Within r²SCANh, LuSF in P4/nmm, No. 129 is found to have a magnetization M of 0.00 μB per atom.
ZrU₂Se₃S₃ in P-62m, No. 189 was studied in r²SCAN, where its modulus of rigidity equals 49 GPa and its Young's modulus equals 127 GPa.
Within a search for the first decomposition (r²SCAN), in part estimated by learned potentials, LiTlCd2O4 in Cm is found to have a mass loss as O₂ in the first decomposition step of 1.9 %.
Within G0W0@r²SCAN, beta-Y₂Si₂O₇ in C2/m, No. 12 (start: r²SCAN) is found to have a minimum direct band gap E_g (G0W0 on r2SCAN) of 7.64 eV and a r2SCAN-based G0W0 direct–fundamental gap difference of 0.00 eV.
EuLiF₃ in P6₃/m, No. 176 was studied in HSE06, where its cell volume per atom equals 11.7 A^3/atom.
Within r²SCAN, L21 InAu₂Sm is found to have a ρ of 12.61 g/cm^3 and an electronic DOS g(E_F) of 0.38 per eV per atom.
Within r²SCAN, Fe₄Na₆O₉ in C2, No. 5 is found to have a ΔH_f of -1.64 eV atom⁻¹.
Within r²SCAN, PdV₆Si in Pm-3, No. 200 is found to have a bulk modulus B of 205 GPa.
Within BEEF-vdW, TaVCoB5 in Cmcm (compare: mixture) is found to have an E_f (BEEF-vdW) of -0.592 eV atom⁻¹, a standard deviation σ_BEEF of the formation energy E_f of 0.113 eV atom⁻¹, an ensemble error estimate for the energy with respect to the mixture of competing phases of 19 meV atom⁻¹ and a fraction of the ensemble in which it is lower in energy than the mixture of competing phases of 1 %.
Sc2TcO5 in C2/m was studied in r²SCAN, where its ρ equals 4.75 g/cm^3 and its E_coh equals 6.53 eV atom⁻¹.
WCa₃O₆ in R-3, No. 148 was studied in r²SCAN+U, where its cell volume per atom equals 13.9 A^3/atom. Measurements on WCa3O6 (P21/c) find a volume of 12.91 Å³/atom (diffraction).
Within PBE, Ni₃Ge in I4/mmm, No. 139 is found to have a cell volume per atom of 11.5 A^3/atom.
Within r²SCAN, Ni₃H in P6₃22, No. 182 is found to have a cell volume per atom of 8.4 A^3/atom.
Within r²SCAN, BeZr₂B₃ in Pmma, No. 51 (no spin) is found to have a bulk modulus B of 204 GPa.
KAgCO₃F in Pmc2₁, No. 26 was studied in r²SCAN, where its cell volume per atom equals 14.6 A^3/atom.
Within a learned potential, on a structure that the potential relaxed and DFT didn't, Ca₃SiCl₂ in Pnma, No. 62 is found to have a V_MLIP (MLIP-relaxed geometry, not DFT-relaxed) of 27.36 A^3/atom, a MLIP formation energy (MLIP-relaxed structure, no DFT relaxation) of -1.496 eV atom⁻¹ and a MLIP energy above competing phases (MLIP-relaxed structure, no DFT relaxation) of 134 meV atom⁻¹.
BeZn₃CdS₅ in P1, No. 1 was studied in PBE, where its ΔH_f equals -0.82 eV atom⁻¹.
Cu₄Ta₅Si₄ in I4/m, No. 87 was studied in PBE, where its ΔH_f equals -0.45 eV atom⁻¹.
Mn2CoGe2 in Pmma was studied in r²SCAN, where its FM stabilisation energy with both spin configurations on a common structure equals 50.2 meV per magnetic atom, its shift in FM stabilisation energy relative to antiparallel order for each 1% of volume expansion equals -1.69 meV per magnetic atom, its excess volume ΔV/V of the FM configuration over the antiparallel configuration equals -1.05 % and its ferromagnetic moment size normalised to that in the antiparallel configuration equals 1.02.
Within r²SCAN, CoLi₅O₄ in Pmmn, No. 59 is found to have a ρ of 2.76 g/cm^3, a ΔE vs. competing phases of 64 meV atom⁻¹ and an E_coh of 4.22 eV atom⁻¹.
Within PBE, ReLaSrC₂ in Pnma, No. 62 is found to have a magnetization M of 0.00 μB per atom.
MgLa₂Si₂ in P4/mbm, No. 127 was studied in r²SCAN+rVV10, where its magnetization M equals 0.00 μB per atom.
MnSbO₄ in P2/c, No. 13 was studied in PBEsol, where its ΔH_f equals -1.51 eV atom⁻¹.
Within r²SCAN, AcPaO4 in C2/c is found to have a cell volume per atom of 15.3 A^3/atom.
Fe₆MgP₄ in P-6m2, No. 187 was studied in r²SCAN, where its ΔH_f equals -0.37 eV atom⁻¹.
CaCsBr₂Cl in Pnma, No. 62 was studied in PBE, where its ΔH_f equals -2.09 eV atom⁻¹.
NbNa₃O₄ in Fmm2, No. 42 was studied in r²SCAN, where its magnetization M equals 0.00 μB per atom.
Within r²SCAN, Mn2Ge3 in P-3m1 is found to have a magnetization M of 0.00 μB per atom.
Within HSE06, GaAgI₄ in Cmcm, No. 63 is found to have a calculated bandgap energy of 2.28 eV.
TlMnO₂(OH)·H₂O in C2, No. 5 was studied in r²SCAN+U+rVV10, where its ρ equals 5.26 g/cm^3 and its ΔE vs. competing phases equals 59 meV atom⁻¹.
TiScO₃ in R3c, No. 161 was studied in r²SCAN, where its magnetization M equals 0.20 μB per atom.
In₂CaS₄ in R-3m, No. 166 was studied in r²SCAN, where its cell volume per atom equals 26.2 A^3/atom. In experiments on In2CaS4 (Fd-3m), the volume is 22.33 Å³/atom (diffraction).